{"compound": "GeSi2O6", "space_group": "C222", "system": "-0.8% biaxial strain in the (001) plane", "method": "HSE06@PBE", "calculated Eg^dir [eV]": 6.700}
{"compound": "Cu₂ZnCdGa₂S₆", "space_group": "P1", "system": "under biaxial strain of +2.4% in the (001) plane, other dimensions fixed", "method": "HSE06 hybrid DFT", "average nearest-neighbor distance ⟨dNN⟩ [Å]": 2.334, "minimum first-shell distance around Cd [Å]": 2.500, "longest Cd–neighbour distance in the first coordination sphere [Å]": 2.643}
{"compound": "molybdenum disulphide", "space_group": "P4₂/mnm", "experiment": "MoS2 (R3m): volume 17.73 Å³/atom (diffraction)", "method": "SCAN", "average volume per atom [A^3/atom]": 18.4}
{"compound": "YCu₂GeP", "space_group": "I4mm", "method": "MS-B86bl", "average DOS within approximately ±0.2 eV of the Fermi level [states/eV per atom]": 0.442}
{"compound": "AgTaO3", "space_group": "Pm-3m", "system": "on the lattice of KTaO3", "method": "B3LYP", "calculated Eg^dir [eV]": 4.027, "polycrystalline shear modulus in the Voigt-Reuss-Hill approximation [GPa]": 97.29, "aggregate Young's modulus Y (VRH) [GPa]": 250.4, "elastic constant C11 [GPa]": 394.1, "elastic constant C12 [GPa]": 96.67, "elastic constant C44 [GPa]": 72.75}
{"compound": "HfIrPd", "space_group": "Cmcm", "method": "r2SCAN meta-GGA", "average volume per atom [A^3/atom]": 16.9}
{"compound": "Al2HfVN4", "space_group": "R3m", "method": "DFT (PBEsol)", "unit cell dimension a [Å]": 2.967, "unit cell dimension c [Å]": 29.04, "ρ_calc [g cm⁻³]": 7.639, "average nearest-neighbor distance ⟨dNN⟩ [Å]": 2.049}
{"compound": "hexagonal Mg₂Ni", "system": "sheared by +0.75% between the [11-20] and [1-100] axes", "method": "r2SCAN meta-GGA", "average nearest-neighbor distance ⟨dNN⟩ [Å]": 2.617, "minimum first-shell distance around Mg [Å]": 2.624, "longest Mg–neighbour distance in the first coordination sphere [Å]": 3.363}
{"compound": "TiMo₃", "space_group": "Immm", "method": "r2SCAN meta-GGA", "ρ_calc [g cm⁻³]": 8.944, "average nearest-neighbor distance ⟨dNN⟩ [Å]": 2.686, "unit cell dimension a [Å]": 3.149, "cell length b [Å]": 4.456, "unit cell dimension c [Å]": 17.77, "average nearest-neighbor distance at the 8-coordinate Ti site [Å]": 2.739}
{"compound": "Ca₂LaInSi", "space_group": "I4mm", "system": "(001) plane strained biaxially by -1.5%", "method": "rVV10", "average DOS within approximately ±0.2 eV of the Fermi level [states/eV per atom]": 1.008, "elastic strain energy [meV/atom]": 3.080, "average in-plane normal stress (+ tensile, − compressive) [GPa]": -1.142}
{"compound": "Mg₃Cu₂Zn₂P₄", "space_group": "P-3m1", "system": "-2.4% strain along the [11-20] axis, no transverse cell relaxation", "method": "r2SCAN meta-GGA", "average DOS within approximately ±0.4 eV of the Fermi level [states/eV per atom]": 0.057, "elastic strain energy [meV/atom]": 5.643, "uniaxial normal stress (compression negative) [GPa]": -4.750}
{"compound": "calcium selenide", "space_group": "R-3m", "experiment": "CaSe (phase not stated): smallest direct gap 4.9 eV (2 K, at X)", "method": "vdW-DF-cx", "calculated Eg^dir [eV]": 2.520}
{"compound": "Pd₃Ni₁₃", "space_group": "P-6m2", "system": "pressurized to 10 GPa", "method": "r2SCAN meta-GGA", "average volume per atom [A^3/atom]": 11.0}
{"compound": "Bi2Ge2Se7", "space_group": "C2/m", "method": "WC", "average volume per atom [A^3/atom]": 29.4}
{"compound": "yttrium disilicide", "space_group": "P6/mmm", "system": "-1% [0001] uniaxial strain", "method": "DFT-LDA", "average DOS within approximately ±0.2 eV of the Fermi level [states/eV per atom]": 0.575, "mean Fermi velocity ⟨vF⟩ [10⁵ m/s]": 7.073}
{"compound": "C₄H₅BrIN₃", "space_group": "P-1", "method": "r²SCAN+D3(BJ)", "ΔEf [eV atom⁻¹]": -0.17}
{"compound": "Ruddlesden-Popper Ba2SnO4", "space_group": "I4/mmm", "system": "at 3 GPa", "method": "DFT (PBEsol)", "mh* (harmonic average over directions) [m_0]": 1.560, "median energy of optical excitations [eV]": 8.342}
{"compound": "LaAu₂Hg₂", "space_group": "I4/mmm", "method": "AM05", "ΔEf [eV atom⁻¹]": -0.55}
{"compound": "Si3CO8", "space_group": "C2", "method": "r²SCAN+D3(BJ)", "remark": "doubtful", "mh* (harmonic average over directions) [m_0]": 5.071}
{"compound": "BaSrRhH5", "space_group": "Imm2", "system": "-1.2% uniaxial strain along [100]", "method": "HSE06 hybrid DFT", "unit cell dimension a [Å]": 5.312, "cell length b [Å]": 5.630, "unit cell dimension c [Å]": 7.964, "ρ_calc [g cm⁻³]": 4.642, "average nearest-neighbor distance ⟨dNN⟩ [Å]": 1.953, "minimum first-shell distance around Rh [Å]": 1.678}
{"compound": "MnFeCoPt", "space_group": "I-4m2", "system": "fixed MnFeCoNi cell", "method": "SevenNet-l3i5 (machine-learned potential)", "bulk modulus [GPa]": 397}
{"compound": "PtAu₂Ag₄", "space_group": "Cmmm", "method": "r2SCAN meta-GGA", "average volume per atom [A^3/atom]": 17.3}
{"compound": "KLi₂Ag₃O₆", "space_group": "C2/m", "method": "r2SCAN meta-GGA", "electron band mass [m_0]": 0.84}
{"compound": "CsK₂Cu₃C₆", "space_group": "C2/m", "method": "evGW0@r²SCAN", "calculated Eg^dir [eV]": 3.676}